Simulation summary

With DFT (PBEsol), we obtain for the Pt-Ni-Co-Al compound Pt2Ni3CoAl6 (space group #38) a total magnetic moment per atom of 0.03 μ_B/atom.
Calculations on BiScO3 (space group Pcca) with r2SCAN meta-GGA yield a V/N of 15.1 A^3/atom. As measured, BiScO3 (C2) has a volume of 13.73 Å³/atom (diffraction).